Formula & Space group & System & expt. & Functional & Remark & Result \\
\hline
tetragonal lead titanate & #99 & uniaxial strain ε = +2.4% along [001] & - & PBE & - & energy difference ΔE with respect to the unstrained lattice 0.777 meV/atom; stress along the uniaxial loading direction (positive for tension) 0.740 GPa \\
Hg$_6$CdSe$_3$Te$_4$ & #160 & - & - & r2SCAN & - & density ρ 7.429 g/cc; average nearest-neighbor distance 2.756 Å; unit-cell edge length a 4.537 Å; c 77.63 Å; average distance from the Hg site to its 4 nearest neighbors 2.772 Å \\
intermetallic MoNiCuAl & #47 & biaxial ε$_∥$ = +1%, (001) plane & - & PBEsol & - & unit-cell edge length a 3.694 Å; cell length b 3.734 Å; c 3.750 Å; density ρ 7.870 g/cc; average nearest-neighbor distance 2.626 Å; shortest Cu–X distance (X in the first shell) 2.626 Å \\
ordered Ge$_{0.25}$Si$_{0.75}$O$_2$ & #12 & uniaxial strain ε = -1% along [001] & - & rigid-ion Morse (force field) & - & V/N 8.6 A^3/atom \\
alpha-MnTe & P63/mmc & -1% uniaxial strain along [1-100] & - & PBEsol & doubtful & electronic density of states near the Fermi level (within about 0.2 eV) 0.197 states/eV per atom \\
NbMo2PtS8 & P-6m2 & - & - & PBE+D3(BJ) & - & calculated energy band gap 0.00 eV \\
ordered Zr$_{0.5}$Ti$_{0.5}$Ge & #38 & - & - & PBE & - & calculated energy band gap 0.00 eV \\
VSn3S8 & P2/m & +0.75% uniaxial strain along [100] & - & PBE+D3(BJ) & - & unit-cell edge length a 6.349 Å; cell length b 3.563 Å; c 11.20 Å; density ρ 4.349 g/cc; average nearest-neighbor distance 2.491 Å; shortest S–X distance (X in the first shell) 2.369 Å \\
cobalt zinc oxide CoZnO$_2$ & #156 & biaxial ε$_∥$ = -3%, (0001) plane & - & LDA & not the ground state; doubtful: the average over energy may be far from the value at the Fermi level itself, and can even change the other way & electronic density of states near the Fermi level (within about 0.2 eV) 0.690 states/eV per atom \\
orthorhombic GeS & Pnma & - & density = 4.24 g/cm³ (orthorhombic, single crystal, calculated from X-ray cell), a = 10.47, b = 3.64, c = 4.3 Å (295 K, on the paper's own axes) & rev-vdW-DF2 & - & density ρ 4.155 g/cc; average nearest-neighbor distance 2.458 Å; unit-cell edge length a 10.60 Å; cell length b 3.685 Å; c 4.283 Å; shortest Ge nearest-neighbor distance 2.458 Å \\
ordered Mg$_{0.25}$Zn$_{0.75}$S & #6 & Pm ordered phase, 33% dissimilar pairs & - & PBE+D3(BJ) & doubtful: it includes the strain energy of another functional's geometry & E − E(Pmn21 ordering) 2.278 meV/atom \\
hafnium zirconium titanium selenide HfZrTiSe$_6$ & #146 & - & - & PBE+D3(BJ) & - & V/N 23.0 A^3/atom \\
Ge3Si3N8 & Pm & -0.75% uniaxial strain along [100] & - & PBEsol & - & maximum distance from N to its first-shell neighbors 1.852 Å; average Poisson strain 0.213 % \\
RbAuBr3 & C2/m & - & volume = 33.93 Å³/atom (diffraction) & PW91 & - & V/N 36.2 A^3/atom \\
ordered Hf$_{0.75}$Ti$_{0.25}$W$_2$ & #160 & uniaxial strain ε = -0.8% along [0001] & - & PBE & - & electronic density of states near the Fermi level (within about 0.4 eV) 0.474 states/eV per atom; energy difference ΔE with respect to the unstrained lattice 1.071 meV/atom; stress along the uniaxial loading direction (positive for tension) -2.191 GPa \\
ordered Mg$_{0.125}$Zn$_{0.875}$S & #6 & - & - & PBE & - & calculated energy band gap 2.31 eV \\
silicon (Si) & - & - & band gap = 1.12 eV (diamond structure) & HSE06 & - & calculated energy band gap 1.17 eV \\
ordered Zr$_{0.5}$Ti$_{0.5}$O$_2$ & #7 & biaxial ε$_∥$ = -2.4%, (010) plane & - & PBEsol & - & m$_h$* (harmonic average over directions) 2.057 m0 \\
ordered Zr$_{0.25}$Ti$_{1.75}$N & #38 & uniaxial strain ε = -3% along [001] & - & PET-MAD-S 1.6 (machine-learned potential) & - & minimum optical phonon frequency ω$_{min}$ at the Γ point (imaginary modes negative) 117.9 cm⁻¹ \\
ordered In$_{0.25}$Ga$_{0.75}$Te & #156 & - & - & LDA & - & V/N 29.9 A^3/atom \\
elpasolite cesium sodium yttrium fluoride & - & - & - & PBE & - & minimum optical phonon frequency ω$_{min}$ at the Γ point (imaginary modes negative) 62.57 cm⁻¹ \\
intermetallic FePtNi$_2$ & #47 & biaxial ε$_∥$ = +1.6%, (001) plane & - & PBEsol & - & V/N 12.1 A^3/atom \\
HfTi$_3$CN$_3$ & #160 & biaxial ε$_∥$ = +4.5%, (0001) plane & - & r2SCAN & - & electronic density of states near the Fermi level (within about 0.2 eV) 0.376 states/eV per atom; energy difference ΔE with respect to the unstrained lattice 64.85 meV/atom; mean in-plane stress (negative in compression) 21.16 GPa \\
Sc3In2GaSe6Te3 & - & sheet & - & HSE06 & doubtful: the step to a band edge, which was taken from another method's bands, may not hold here & IP 5.71 eV \\